compound  space group  case  lab value  method  remark  result
yttrium scandium aluminum arsenide (YScAl2As4)  R-3m  -  -  PBE  -  calculated energy gap 0.00 eV
ordered Zr0.2Ti0.8N  C2/m  -  -  r2SCAN  -  electronic DOS in a window of about ±0.2 eV centered on the Fermi energy 0.397 states/eV per atom
Hf3Mo3C4Si2  P-3m1  -  -  SevenNet-l3i5 (machine-learned potential)  -  atomic volume 13.2 Å3/atom
LuVS4  I41/amd  -  -  r2SCAN  -  atomic volume 23.2 Å3/atom
tungsten titanium oxide (WTiO4)  Pmn2_1  ε_biax = -1% in the (001) plane  -  PBEsol  -  electronic DOS in a window of about ±0.4 eV centered on the Fermi energy 0.421 states/eV per atom; strain energy 2.124 meV atom⁻¹; average in-plane normal stress (+ tensile, − compressive) -2.884 GPa
Rb2GeSe3  C2/m  ε_biax = +3% in the (001) plane  -  LAK  -  calculated energy gap 2.04 eV
hexagonal WSi2  P6222  +2.25% biaxial strain in the (10-10) plane  unstrained WSi2 (I4/mmm): volume = 13.48 Å³/atom (diffraction)  PBEsol  -  atomic volume 13.8 Å3/atom
gamma-TeO2  -  ε_biax = +1.5% in the (001) plane  unstrained TeO2 (amorphous): optical gap = 3.79 eV (UV optical absorption)  PBE  -  calculated energy gap 2.87 eV
YTaO4  P-4m2  -  YTaO4 (C2/c): optical gap = 5.0 eV (single crystal, absorption edge from Tauc plots of polarized transmittance)  PBEsol  doubtful  calculated E_g^dir 2.841 eV
Co-Ni compound Co7Ni  Pmm2  ε_biax = +0.75% in the (001) plane  -  MEAM (force field)  -  atomic volume 11.1 Å3/atom
B2NP  R3m  -  -  revPBE  -  atomic volume 8.9 Å3/atom
TiVSi4  F222  at 6 GPa  -  r2SCAN  -  electronic DOS in a window of about ±0.2 eV centered on the Fermi energy 0.301 states/eV per atom
YAlGe  Cmcm  -  volume = 20.31 Å³/atom (diffraction)  PBEsol  -  atomic volume 19.8 Å3/atom
B2 PdIn  -  -1.5% [001] uniaxial strain, lateral dimensions fixed  -  PBEsol  -  electronic DOS in a window of about ±0.2 eV centered on the Fermi energy 0.341 states/eV per atom; avg. Fermi velocity v_F 10.60 10⁵ m/s; strain energy 2.028 meV atom⁻¹; uniaxial stress (tension positive) -2.497 GPa
titanium carbide (Ti2C)  Fd-3m  ε_biax = -0.5% in the (001) plane  -  PET-OMat-S (machine-learned potential)  -  atomic volume 13.4 Å3/atom
hafnium platinum silicide (HfPtSi)  Pnma  -  -  HSEsol  -  calculated energy gap 0.00 eV
CsCl-type RhIn  Pm-3m  -  -  WC  -  electronic DOS in a window of about ±0.2 eV centered on the Fermi energy 0.558 states/eV per atom; avg. Fermi velocity v_F 3.832 10⁵ m/s
Ge3As4  P6_3/m  -  -  rSCAN  -  electronic DOS in a window of about ±0.4 eV centered on the Fermi energy 0.225 states/eV per atom
ordered Cd0.8Hg0.2Se0.4Te0.6  Imm2  ε_biax = -1% in the (100) plane  -  r2SCAN  -  strain energy 1.416 meV atom⁻¹; average in-plane normal stress (+ tensile, − compressive) -0.685 GPa
AlNbO4  P-4m2  -  -  GW (G0W0@PBEsol)  -  calculated E_g^dir 3.575 eV
Ti-Nb compound Ti2Nb5  C2/m  ε_biax = -1% in the (001) plane  -  MACE-MPA-0 (machine-learned potential)  -  strain energy 0.976 meV atom⁻¹; average in-plane normal stress (+ tensile, − compressive) -0.879 GPa
Ni3Ag3GaBi  Pmm2  at 10 GPa  -  PBE  -  electronic DOS in a window of about ±0.2 eV centered on the Fermi energy 0.597 states/eV per atom
sodium scandium bismuth antimonide (Na2ScBiSb)  P4/nmm  P = 2 GPa  -  PBEsol  -  unit-cell parameter a 4.170 Å; cell length c 16.14 Å; density 4.990 g/cm^3; mean nearest-neighbour (NN) spacing 2.983 Å; minimum distance from Bi to its nearest neighbors 2.974 Å; largest Bi–ligand distance in the first coordination shell 3.338 Å
ordered Sc0.75Al0.25N  Cmmm  -  -  PBEsol  -  unit-cell parameter a 6.176 Å; b-axis lattice constant 8.804 Å; cell length c 3.099 Å; density 4.294 g/cm^3; mean nearest-neighbour (NN) spacing 2.168 Å; minimum distance from Sc to its nearest neighbors 2.188 Å